Calculated properties

crystal  symmetry  functional  average volume per atom [Å3/atom]  experimental value
rhombohedral Cu3Cr8GeS16  R3m  r2SCAN  17.4  -
monoclinic ZnPuF6·3H2O  C2/c  r2SCAN  9.7  -
monoclinic C6H5AgN2O2S  P2_1/c  r2SCAN+rVV10  10.2  volume 10.81 Å³/atom (293 K, diffraction)
orthorhombic Ti3ZnB4  Pmmm  r2SCAN  10.1  -